Simulation summary

* F3 N2 Y3 [R-3m]: r²SCAN mean atomic volume 14.2 Å³/atom
* Ba3 Ni1 Zn2 [Cmcm]: r²SCAN B0 12 GPa
* Co1 Sn4 [Ccce]: r²SCAN formation energy from the elements 0.09 eV/atom
* As2 In2 Se7 Zn7 [F222]: r²SCAN magnetic moment 0.00 μ_B/atom
* Hf7 N14 Sc6 Sr1 [R-3], (3-1-24) surface: r²SCAN work function Φ 1.68 eV
* CaNi2Rh3 [P6/mmm], (30-31) surface, no spin: r²SCAN work function Φ 4.15 eV
* F1 I2 La1 [I4/m]: r2SCAN+rVV10 magnetic moment 0.00 μ_B/atom
* Fe1 Ge2 Ni1 O12 Sr4 [P4/mmm]: r²SCAN (remark: the magnetic order is undecided) magnetic moment 0.20 μ_B/atom
* Be1 Ca7 Mn8 O48 Te8 [P3]: HSE06 ρ 4.69 g/cm³, energy above the lowest-energy combination of other phases 25 meV per atom
* Ag2 Al1 Zr2 [I4/mmm], (0 0 1) surface: r²SCAN surface formation energy 0.96 J m-2
* O10 Pt1 Ti4 [I4₁/a]: HSE06 computed direct gap Eg^dir 3.12 eV
* half-Heusler TiNiGe: HSE06 computed direct gap Eg^dir 1.85 eV, computed SOC-corrected band gap 0.86 eV
* Co1 Se4 Zn3 [I-42m], (1 1 0) surface: r²SCAN surface formation energy 0.49 J m-2
* kesterite CZGeS: HSE06 computed direct gap Eg^dir 2.00 eV, computed SOC-corrected band gap 2.00 eV, ρ 4.31 g/cm³, energy above the lowest-energy combination of other phases -19 meV per atom; vs experiment: optical gap = 1.85 eV (kesterite, powder, 298 K, direct-transition Tauc plot, synthesized with 5% sulfur excess, diffuse reflectance), band gap = 2.07 eV (300 K, optical transmission); Cu2ZnGeS4 (orthorhombic, Pmn21): density = 4.34 g/cm³
* orthorhombic MnNiSi: r²SCAN Wulff-shape surface energy Σγ_hkl A_hkl/ΣA_hkl 1.90 J m-2, proportion of the equilibrium particle surface occupied by the dominant facet type 34 %, flatness of the equilibrium crystal shape 1.04, elongation of the crystal's equilibrium form 1.01, sphericity of the equilibrium crystal shape 0.95, nanoparticle formation energy (size 5 nm) -0.349 eV/atom
* Cd1 Cu1 Ge1 Li1 S4 [I-4]: r²SCAN ρ 3.85 g/cm³, energy above the lowest-energy combination of other phases 5 meV per atom, cohesive energy (E_coh) 3.54 eV/atom
* MgInF3 [Pm-3m]: r²SCAN computed direct gap Eg^dir 3.45 eV
* Cu1 Li1 O28 Rb2 Ta8 Y4 [C2]: HSE06 magnetic moment 0.00 μ_B/atom
* Hf1 N1 Sc3 [P6₃/mmc]: r²SCAN ρ 5.76 g/cm³, energy above the lowest-energy combination of other phases 32 meV per atom, cohesive energy (E_coh) 5.50 eV/atom, DOS(EF) 0.59 per eV per atom
* Al1 Nb3 O6 [P6₃22]: DD-RSH-CAM with spin-orbit coupling computed energy gap 2.12 eV
* Fe2PtB [Cmcm]: r²SCAN maximum local magnetic moment 3.15 μ_B, saturation magnetic polarisation Js 0.14 T, absolute spin polarisation at the Fermi level 3 %, energy of the lowest non-ferromagnetic order relative to the ferromagnetic state -39 meV per magnetic atom
* CaFeO4 [I41/amd]: r²SCAN mean atomic volume 13.5 Å³/atom
* Cu1 K1 Se3 Zr1 [Cmcm]: HSE06 computed energy gap 0.99 eV; vs experiment: band gap = 0.9 eV (powder, diffuse reflectance)
* dineodymium triselenide [Pnma]: r²SCAN formation energy from the elements -2.21 eV/atom; vs experiment: Nd2Se3 (I-43d): formation enthalpy = -941.4 kJ/mol
* Cu6 Si1 [Cmcm], (0 0 1) surface, slab: large: r²SCAN adsorption energy E_ads of H at the r2SCAN level 0.24 eV
* Cd1 Mg3 S4 [Cmmm]: r2SCAN+rVV10 mean atomic volume 18.2 Å³/atom
* Mg1 O6 Pd1 Te1 [P4₂nm]: r²SCAN formation energy from the elements -1.33 eV/atom
* Li4Ru6Ga2Al5 [I4/mmm]: r2SCAN+rVV10 formation energy from the elements -0.49 eV/atom
* Al1 In1 P2 [Pna2₁], Si_P: r2SCAN, against HSE06's band edges acceptor transition level relative to the valence band maximum 0.61 eV, deepest defect level measured from the nearest band edge 0.61 eV
* Cs1 O5 Ti3 [Cmcm]: r²SCAN magnetic moment 0.00 μ_B/atom
* MgAl2SbAsSe4 [P3m1]: r²SCAN formation energy from the elements -0.88 eV/atom
* Eu2 O24 Sr21 [P2/m]: r²SCAN (remark: the magnetic order is undecided) magnetic moment 0.26 μ_B/atom